MnPt3O8 [R-3m, #166] by rVV10 (remark: not the ground state) -> calculated E_gap 0.8 eV
(110)-oriented ThIrBi surface [F-43m, #216], 4.8 Å film by PBEsol -> calculated E_gap 0.3 eV
V3C [Pnma] by SOGGA -> calculated E_gap 0.0 eV
(101)-oriented Zr4CoAg surface [P4/mcc, #124], 6.2 Å film by HISS -> calculated E_gap 0.0 eV
Ge3Si3N8 [Cc] by LDA -> calculated E_gap 3.9 eV
V3Mo [Immm, #71] by HSE06 -> calculated E_gap 0.0 eV
B4PAs2Sb [Cm], (010) surface, 6.8 Å film by HSE06 -> calculated E_gap 1.3 eV
(100)-oriented UPS surface [P4/nmm, #129], 14.8 Å film by HSE06 -> calculated E_gap 0.0 eV; vs measured: bulk UPS (P4/nmm): band gap 0 eV (metallic, no gap)
Sn2PtSe6 [C2/m, #12] by rev-vdW-DF2 (remark: doubtful: the gap is so narrow that the bands may be crossed or inverted) -> calculated E_gap 0.0 eV
La2GeI2 [R-3m, #166], nanosheet, 1 layer by HSE06+D3 -> calculated E_gap 0.8 eV
(010)-oriented Cs2PbSn2Te4 surface [C2/m, #12], 4.4 Å film by PBEsol -> calculated E_gap 0.9 eV
Ag2ZrCl6 [R-3, #148] by HSE06 -> calculated E_gap 3.9 eV